Calculations on U3O8 [P-62m] with r2SCAN+rVV10 yield an energy of formation of -3.44 eV/atom. As measured, U3O8 (α, Amm2) has a formation enthalpy of -854.1 kcal/mol (298 K, combustion calorimetry).

With DFT-PBE, we obtain for BiBr2Cl [Imma] a volume of 50.9 Å³/atom.

Calculations on AuBe5-type ZrNi$_{5}$ with DFT-r2SCAN yield a density of 8.70 g/cm³, an energy above competing phases of 0 meV/atom, a cohesive energy of 5.11 eV/atom and a states at Fermi level of 0.66 per eV per atom.

Calculations on LaNiBi [#216] with DFT-r2SCAN yield an energy of formation of -0.76 eV/atom.

Calculations on BaBeSi$_{2}$Te$_{6}$ [#1] with DFT-HSE06 yield a calculated least direct gap of 2.21 eV.

Calculations on Be$_{4}$P$_{2}$Se [#119] with r2SCAN+rVV10 yield a net moment of 0.00 μB/atom.

Calculations on Ac$_{2}$O$_{2}$S [#139] with DFT-r2SCAN yield a density of 7.89 g/cm³, an energy above competing phases of 65 meV/atom and a cohesive energy of 6.48 eV/atom.

Calculations on PrRuSi [P4/nmm] with DFT-PBE yield a bulk modulus of 77 GPa.

With r2SCAN0, we obtain for m-Li$_{2}$ZrO$_{3}$ a calculated least direct gap of 6.75 eV, a density of 4.26 g/cm³ and an energy above competing phases of -14 meV/atom. Experiment gives Li2ZrO3 (C2/c) a smallest direct gap of 5.5 eV (powder, UV-vis diffuse reflectance) and a density of 4.15 g/cm³.

With DFT-HSE06, we obtain for GaOF [#92] a calculated band gap of 5.07 eV.

With DFT-r2SCAN, we obtain for La3V2N6 [I4/mmm] a bulk modulus of 163 GPa.

Calculations on Na$_{3}$GdI$_{6}$ [#12] with DFT-PBE yield an energy of formation of -1.35 eV/atom.